DFT results

[HSE12s] BiInSe3 (Pnma), (010) surface, 4.1 Å film: calculated E_gap = 2.47 eV [experimental value: BiInSe3 (alloy, R-3m): band gap 0.85 eV (film, optical)]
[r2SCAN+D3(BJ)-ATM] MgZr₃N (Cmcm), Mo_Zr (15-fold site), 1 in every 18 substituted: substitution energy E_sub = 1.60 eV
[HSE06] Cs₃Rb₂CuSb₂ (R3̄m): volume per atom = 43.0 Å3/atom
[r²SCAN] In4Ga4As3Sb5 (Pmm2), neutral As interstitial, 32-atom cell, from the pure elements: defect formation enthalpy ΔHf = 2.35 eV